Simulation summary

cadmium chloride (CdCl2) (R-3m), ε = +2.4% along [11-20], all other strain components zero
functional: HSE06@PBE
calculated minimum vertical band gap: 4.805 eV
experimental value: unstrained CdCl2 (R-3m): band gap = 6.4 eV (single crystal, near-normal-incidence reflectance)

β-H2CdO2, -1% biaxial strain parallel to (0001)
functional: PBE+D3(BJ)
compression modulus: 52 GPa
experimental value: unstrained H2CdO2 (P-3m1): bulk modulus = 37.6 GPa (powder, 300 K, X-ray diffraction in a diamond anvil cell)

aluminum zirconium carbide AlZrC2 (R-3m)
functional: PBE
D(E) averaged from about 0.2 eV below to about 0.2 eV above EF: 0.586 states/eV per atom
average Fermi velocity: 4.349 10⁵ m/s

Bi2YO4F (P4/mmm)
functional: PBEsol
lowest optical phonon frequency at Γ (imaginary shown as negative): -96.28 cm^-1

Cd2STe (P-4m2), +1.5% equibiaxial strain in (001), other strain components zero
functional: PBEsol
mean distance to the closest neighbouring atom: 2.649 Å
d_min(S–first shell): 2.596 Å
maximum distance from S to its first-shell neighbors: 2.596 Å

indium aluminum phosphide InAlP2 (P3m1), -0.8% biaxial strain parallel to (0001)
functional: PBEsol
lattice strain Δd/d0 of the (0001) planes: 0.432 %

Ta2NbCN2 (Amm2)
functional: PBEsol
remark: without LO-TO splitting
ω_max(Γ): 767 cm^-1

LiPt3 intermetallic (Pm-3m)
functional: SCAN
cell volume per atom: 13.8 Å³/atom

gallium aluminum nitride Ga3AlN4 (P3m1)
functional: PBEsol
remark: without LO-TO splitting
ω_max(Γ): 757 cm^-1

delta′-niobium nitride, +2% equibiaxial strain in (0001), other strain components zero
functional: PET-MAD-S 1.6 (machine-learned potential)
E_strain: 17.15 meV/atom
mean in-plane stress (negative in compression): 12.46 GPa

gallium nitride (GaN), -1% strain applied along the [0001] axis
functional: LDA
calculated minimum vertical band gap: 2.220 eV
experimental value: unstrained GaN (wurtzite, P63mc): band gap = 3.4 eV (at Γ)

RuTiCN (P3m1)
functional: WC
E_form: -0.43 eV/atom